DFT results

We ran PBEsol on In3P2Sb (space group P3m1) and found that its cell parameter a is 4.301 Å, its unit-cell parameter c is 10.60 Å, its mass per unit volume is 5.165 g/cm3 and its average nearest-neighbor distance is 2.588 Å.
We ran r2SCAN on Be2Ti (space group Fd-3m) (at 9 GPa) and found that its cell parameter a is 6.298 Å, its mass per unit volume is 3.505 g/cm3 and its average nearest-neighbor distance is 2.355 Å. Experiment gives Be2Ti (Fd-3m) at ambient pressure a density of 3.23 g/cm³. Experiment gives Be2Ti (MgCu2 type (C15), Fd-3m) at ambient pressure a = 6.44 Å.
When AlTaO4 (space group C2/m) ((001) biaxial strain, ε = -1%) is calculated with PBEsol, the cell parameter a is 12.04 Å, the b is 3.747 Å, the unit-cell parameter c is 6.493 Å, the mass per unit volume is 6.466 g/cm3, the average nearest-neighbor distance is 1.858 Å and the min. Ta–1NN distance is 1.814 Å. In experiments on AlTaO4 (C2/m), a = 12.135, b = 3.776, c = 6.449 Å (database entry for the structure in Z. Anorg. Allg. Chem. 596, on the paper's own axes). In experiments on unstrained AlTaO4 (alumotantite, Pbcn), the density is 7.47 g/cm³.
We ran PBEsol on TaGa3 (space group I4/mmm) ((001) biaxial strain, ε = -1%) and found that its cell parameter a is 3.754 Å, its unit-cell parameter c is 8.701 Å, its mass per unit volume is 10.56 g/cm3, its average nearest-neighbor distance is 2.655 Å, its min. Ga–1NN distance is 2.655 Å and its largest Ga–ligand distance in the first coordination shell is 2.873 Å. As measured, unstrained TaGa3 (I4/mmm) has a = 3.79, c = 8.94 Å (diffraction).
We ran r2SCAN on TiWO5 (space group Pmn2_1) ((001) biaxial strain, ε = +2.4%) and found that its cell parameter a is 3.883 Å, its b is 3.966 Å, its unit-cell parameter c is 12.35 Å, its mass per unit volume is 5.443 g/cm3, its average nearest-neighbor distance is 1.804 Å and its min. O–1NN distance is 1.687 Å.
We ran r2SCAN on YNbO4 (space group Cmmm) and found that its cell parameter a is 6.909 Å, its b is 7.121 Å, its unit-cell parameter c is 3.233 Å, its mass per unit volume is 5.133 g/cm3, its average nearest-neighbor distance is 2.023 Å and its min. Nb–1NN distance is 1.939 Å. As measured, YNbO4 (β-fergusonite, C2/c) has a density of 5.57 g/cm³ (calculated from cell).
We ran rVV10 on Ge2SSe (space group Pmn2_1) (at a pressure of 3 GPa) and found that its cell parameter a is 3.807 Å, its b is 10.66 Å, its unit-cell parameter c is 4.283 Å, its mass per unit volume is 4.897 g/cm3, its average nearest-neighbor distance is 2.523 Å and its min. S–1NN distance is 2.457 Å.
When BeZn3S3Se (space group R3m) is calculated with PBEsol, the cell parameter a is 3.751 Å, the unit-cell parameter c is 36.92 Å, the mass per unit volume is 4.212 g/cm3 and the average nearest-neighbor distance is 2.250 Å.
When TiSiO4 (space group Cmmm) ((010) biaxial strain, ε = -0.8%) is calculated with PBE, the cell parameter a is 6.245 Å, the b is 6.370 Å, the unit-cell parameter c is 2.783 Å, the mass per unit volume is 4.199 g/cm3, the average nearest-neighbor distance is 1.828 Å and the min. O–1NN distance is 1.808 Å.
When VNbO4 (space group I-4m2) (-0.5% biaxial strain in the (001) plane) is calculated with PBEsol, the cell parameter a is 3.838 Å, the unit-cell parameter c is 9.734 Å, the mass per unit volume is 4.815 g/cm3, the average nearest-neighbor distance is 1.963 Å, the min. V–1NN distance is 1.965 Å and the largest V–ligand distance in the first coordination shell is 2.027 Å.
We ran PBEsol on AgNiAsCl (space group R3m) ((0001) biaxial strain, ε = +1.5%) and found that its cell parameter a is 3.313 Å, its unit-cell parameter c is 22.30 Å, its mass per unit volume is 6.510 g/cm3, its average nearest-neighbor distance is 2.396 Å, its min. Ni–1NN distance is 2.309 Å and its largest Ni–ligand distance in the first coordination shell is 2.510 Å.
We ran PBE on TmFeSi2 (space group Immm) and found that its cell parameter a is 5.204 Å, its b is 7.966 Å and its unit-cell parameter c is 17.91 Å.